Simulation summary

Experimentally, BaMnSb2 (I4/mmm) has a = 4.53, c = 24.34 Å (diffraction). When BaMnSb₂ (#139) is calculated with GGA-PBEsol, the lattice constant a is 4.375 Å, the lattice constant c is 24.01 Å, the density is 6.300 g/cm³ and the mean distance to the nearest neighbour is 2.994 Å.

When AsGaInP (#156) ((0001) biaxial strain, ε = +2.4%) is calculated with GGA-PBEsol, the lattice constant a is 4.154 Å, the lattice constant c is 6.669 Å, the density is 4.840 g/cm³, the mean distance to the nearest neighbour is 2.490 Å, the shortest distance from As to its first shell of neighbours is 2.457 Å and the longest distance from As to its first shell of neighbours is 2.590 Å.

We ran GGA-PBE on HfNi₃Zr₂ (#38) (+1.2% uniaxial deformation along [100]) and found that its lattice constant a is 12.36 Å, its lattice constant b is 3.263 Å, its lattice constant c is 9.907 Å, its density is 8.928 g/cm³, its mean distance to the nearest neighbour is 2.661 Å and its shortest distance from Zr to its first shell of neighbours is 2.678 Å.

Measurements on InSe (R3m) find a = 4.001 Å (γ, single crystal) and a density of 5.59 g/cm³ (rhombohedral). When γ-InSe (#160) is calculated with PBE+D3(BJ), the lattice constant a is 4.045 Å, the lattice constant c is 24.88 Å, the density is 5.478 g/cm³ and the mean distance to the nearest neighbour is 2.664 Å.

We ran GGA-PBEsol on a nanosheet of AsNbS₄ and found that its lattice constant a is 3.360 Å, its lattice constant b is 6.029 Å, its mean distance to the nearest neighbour is 2.394 Å and its height between the outermost atoms is 3.248 Å.

We ran GGA-PBE on DyMn2P2 (C2/c) and found that its lattice constant a is 9.652 Å, its lattice constant b is 5.490 Å, its lattice constant c is 7.690 Å and its β of the conventional cell is 128.3 °.

We ran GGA-PBEsol on C₂CdMgSc₆ (#225) and found that its lattice constant a is 9.079 Å, its density is 3.820 g/cm³, its mean distance to the nearest neighbour is 2.458 Å, its shortest distance from C to its first shell of neighbours is 2.270 Å and its longest distance from C to its first shell of neighbours is 2.270 Å.

When O₆Pb₂TiZr (#14) is calculated with GGA-PBEsol, the lattice constant a is 8.077 Å, the lattice constant b is 5.672 Å, the lattice constant c is 5.653 Å, the density is 8.329 g/cm³, the mean distance to the nearest neighbour is 2.110 Å and the β of the conventional cell is 90.26 °.

In experiments on unstrained Cl3CsMg (hexagonal, CsNiCl3 type, P63/mmc), a = 7.269, c = 6.187 Å (single crystal, X-ray diffraction) and the density is 3.09 g/cm³ (single crystal, X-ray density). We ran GGA-PBE on hexagonal Cl₃CsMg (#194) ((0001) biaxial strain, ε = +1%) and found that its lattice constant a is 7.521 Å, its lattice constant c is 6.250 Å, its density is 2.859 g/cm³, its mean distance to the nearest neighbour is 2.769 Å, its shortest distance from Mg to its first shell of neighbours is 2.520 Å and its longest distance from Mg to its first shell of neighbours is 2.520 Å.

We ran GGA-PBE on I₆Li₂Pd (#139) (external pressure of 1.5 GPa) and found that its lattice constant a is 8.312 Å, its lattice constant c is 8.784 Å, its density is 4.825 g/cm³, its mean distance to the nearest neighbour is 2.910 Å, its shortest distance from I to its first shell of neighbours is 2.690 Å and its longest distance from I to its first shell of neighbours is 3.401 Å.

We ran GGA-PBE on CoGeNiSi (#26) ((100) biaxial strain, ε = -1.5%) and found that its lattice constant a is 3.348 Å, its lattice constant b is 5.817 Å, its lattice constant c is 5.205 Å, its density is 7.152 g/cm³, its mean distance to the nearest neighbour is 2.302 Å and its shortest distance from Si to its first shell of neighbours is 2.286 Å.

When Mg₂O₃Zn (#187) is calculated with r2SCAN meta-GGA, the lattice constant a is 3.475 Å, the lattice constant c is 12.71 Å, the density is 4.046 g/cm³ and the mean distance to the nearest neighbour is 2.007 Å.

When AgSTeY (#25) ((001) biaxial strain, ε = +1%) is calculated with r2SCAN meta-GGA, the lattice constant a is 4.470 Å, the lattice constant b is 5.208 Å, the lattice constant c is 4.497 Å, the density is 5.654 g/cm³, the mean distance to the nearest neighbour is 2.677 Å and the shortest distance from Ag to its first shell of neighbours is 2.577 Å.

We ran GGA-PBE on AgBi₂Cu₂Ni₃ (#25) (-2.4% uniaxial deformation along [010]) and found that its lattice constant a is 4.249 Å, its lattice constant b is 5.813 Å, its lattice constant c is 5.262 Å, its density is 10.59 g/cm³, its mean distance to the nearest neighbour is 2.620 Å and its shortest distance from Cu to its first shell of neighbours is 2.508 Å.

When PbSe₅Sn₄ (#139) is calculated with GGA-PBEsol, the lattice constant a is 4.226 Å, the lattice constant c is 29.90 Å, the density is 6.697 g/cm³, the mean distance to the nearest neighbour is 2.964 Å, the shortest distance from Sn to its first shell of neighbours is 2.949 Å and the longest distance from Sn to its first shell of neighbours is 3.004 Å.

We ran DFT-LDA on AsIn₄PSb₂ (#82) ((001) biaxial strain, ε = -0.75%) and found that its lattice constant a is 6.157 Å, its lattice constant c is 12.44 Å, its density is 5.695 g/cm³, its mean distance to the nearest neighbour is 2.610 Å, its shortest distance from As to its first shell of neighbours is 2.616 Å and its longest distance from As to its first shell of neighbours is 2.616 Å.